- monoclinic Sb2Y3Al3N8 [Pm]: DFT (PBE) calculated band gap 0.58 eV
- trigonal NiCdZnSn (11-20) surface [P3m1], 8.4-Å-thick slab: DFT (PBEsol) calculated band gap 0.00 eV
- Sb2SSeTe [R3m]: HSE03 calculated band gap 0.82 eV
- Bi2Sb2SeTe5 [Pm]: GLLB-SC calculated band gap 0.48 eV
- WSeTe [P63mc]: rVV10 calculated band gap 0.78 eV
- orthorhombic YSc2In2N5 (010) surface [Immm], 9.3-Å-thick slab: DFT (PBEsol) calculated band gap 0.89 eV
- rhombohedral Al2S3 (aluminium sulfide) [R-3c], (10-10) slab, 3.5-Å-thick slab: HSE06 hybrid DFT calculated band gap 4.08 eV [measured: bulk Al2S3 (α, P61): band gap = 4.1 eV (300 K)]
- anatase titania (110) surface, 6.7-Å-thick slab: HSE06 hybrid DFT calculated band gap 3.67 eV [measured: bulk TiO2 (anatase, I41/amd): band gap = 3.2 eV]
- FeSbO4 (iron(III) antimonate), (110)-oriented film, about 7 Å thick, orientation given in the ordered crystal's axes, with selenium in place of the outermost oxygen: DFT (PBE) calculated band gap 0.00 eV
- CuPt-ordered InP0.5As0.5 (11-20) surface [R3m], 8.4-Å-thick slab: HSE06 hybrid DFT calculated band gap 1.78 eV
- HfSnGe2Si4O16 [C2]: DFT (PBE) calculated band gap 3.74 eV
- rhombohedral CoPtSi4 (11-20) surface [R-3m], 7.7-Å-thick slab: DFT (PBEsol) calculated band gap 0.00 eV